First-principles data

- SiGe$_4$ (space group R$\bar{3}$m, #166), (11$\bar{2}$0) in-plane biaxial strain of +2%, no out-of-plane cell relaxation: GFN1-xTB (tight binding) calculated electronic band gap 0.00 eV; vs observed: unstrained Ge0.8Si0.2 (diamond, random alloy, Fd-3m): band gap 0.85 eV (300 K)
- K$_4$NaLiB$_2$P$_4$ (space group Cm, #8): DFT-LDA volume 23.8 Å³ per atom
- SrTlO$_6$Br (space group P312, #149), in the unit cell of SrTlO$_6$I: DFT (PBEsol) elastic stiffness constant C$_{33}$ 72.72 GPa, elastic stiffness constant C$_{44}$ 24.08 GPa, Poisson's ratio ν$_H$ in the Hill approximation 0.301, longitudinal acoustic velocity (polycrystalline average) 4.254 km s⁻¹, v$_t$ (polycrystal) 2.270 km s⁻¹, θ$_D$ from the mean sound velocity 304.2 K
- L21 TiCu$_2$Al, (111) in-plane biaxial strain of +2.4%, no out-of-plane cell relaxation: r2SCAN meta-GGA mean nearest-neighbor separation 2.585 angstrom, shortest center-to-vertex distance in the Ti coordination polyhedron 2.603 angstrom, maximum distance from Ti to its first-shell neighbors 2.642 angstrom
- Cs$_5$AgO$_2$Te (space group P4/mmm, #123): r2SCAN meta-GGA conduction-band effective mass 0.58 m_e
- Ce$_2$FeO$_4$ (space group I4/mmm, #139): SevenNet-l3i5 (machine-learned potential) (remark: doubtful: it relaxed to a cell whose proportions differ from the given one's by over 8%; without LO-TO splitting) highest Γ-point phonon frequency 574 1/cm
- KBaSb (space group P$\bar{6}$2m, #189): N12 lowest zone-centre optic mode frequency (negative when imaginary) 43.95 1/cm
- rutile-type WO$_2$, (100) in-plane biaxial strain of +0.5%: OFR2 DOS within ~0.2 eV of E$_F$ 0.305 states/eV per atom, strain energy 0.591 meV per atom, mean in-plane normal stress in the tension-positive convention 1.812 GPa
- PdCuPSeS (space group Cmc2$_1$, #36), in the unit cell of PdCuAsSeS: PBEsol+DMFT largest long-lived d-shell local moment in the paramagnetic state 0.039 μB, largest instantaneous d-shell magnetic moment 0.920 μB, m*/m$_{band}$ 1.020
- PbFBr, 2D form, in the unit cell of PbFI: DFT-LDA calculated smallest valence-to-conduction band gap at the same k-point 3.275 eV
- Hf3NbO8 (space group P-4m2), -1.5% biaxial strain in the (001) plane: r2SCAN meta-GGA mean in-plane normal stress in the tension-positive convention -9.894 GPa
- BaSbO$_3$ (space group C2/m, #12): HSE06 hybrid DFT density 6.729 g cm⁻³, mean nearest-neighbor separation 2.186 angstrom, length of lattice vector a 10.36 angstrom, cell parameter along the b axis 5.977 angstrom, c-axis lattice parameter 6.002 angstrom, cell angle beta (conventional cell) 125.3 degrees
- SrAlGeH (space group P3m1, #156), (10$\bar{1}$0) in-plane biaxial strain of +2%, no out-of-plane cell relaxation: r2SCAN meta-GGA (remark: doubtful: the cell may not be fully relaxed) shortest center-to-vertex distance in the H coordination polyhedron 1.733 angstrom, maximum distance from H to its first-shell neighbors 1.733 angstrom
- BaPb$_3$ (space group R$\bar{3}$m, #166), (0001) in-plane biaxial strain of +1.6%: PET-OMat-S (machine-learned potential) volume 35.5 Å³ per atom
- Sr$_3$Au$_2$Sn$_3$Pb (space group P1, #1), Cm ordered phase, 33% dissimilar pairs: HSE06 hybrid DFT DOS within ~0.4 eV of E$_F$ 0.335 states/eV per atom
- AuGaSe$_2$ (space group Ibam, #72): rev-vdW-DF2 harmonic average of the effective mass of holes over crystal directions 0.167 m_e
- ZnCuMo$_2$O$_8$ (space group P$\bar{1}$, #2): DFT (PBEsol) volume 11.5 Å³ per atom
- Hf$_4$InC$_2$Sb (space group P$\bar{6}$m2, #187), at 2.5 GPa: r2SCAN-L (remark: doubtful: the average over energy may be far from the value at the Fermi level itself, and can even change the other way) DOS within ~0.2 eV of E$_F$ 0.354 states/eV per atom
- Ti$_6$ZnGa (space group Pm$\bar{3}$, #200), (001) in-plane biaxial strain of +4.5%: DFT (PBEsol) DOS within ~0.2 eV of E$_F$ 1.058 states/eV per atom, strain energy 45.15 meV per atom, mean in-plane normal stress in the tension-positive convention 10.16 GPa
- C$_4$H$_7$I$_2$NS$_2$ (space group Cc, #9), at 10 GPa: r2SCAN+D3(BJ) lowest zone-centre optic mode frequency (negative when imaginary) 49.31 1/cm
- Rh3Zn2Sb (space group P-3m1), -2.4% uniaxial strain along [11-20], other dimensions held: r2SCAN meta-GGA DOS within ~0.2 eV of E$_F$ 0.486 states/eV per atom, stress along the uniaxial loading direction (positive for tension) -7.251 GPa
- C$_3$H$_{12}$AlN (space group R3m, #160): rVV10 (remark: doubtful) conduction-band effective mass 1.76 m_e
- Pb$_2$MgCdSn$_2$Se$_6$ (space group C2, #5), (010) in-plane biaxial strain of -1%: PET-OMat-S (machine-learned potential) volume 26.6 Å³ per atom
- TaCo2 (space group Fd-3m), -4.5% uniaxial strain along [111], other dimensions held: SevenNet-l3i5 (machine-learned potential) strain energy 34.78 meV per atom, stress along the uniaxial loading direction (positive for tension) -20.29 GPa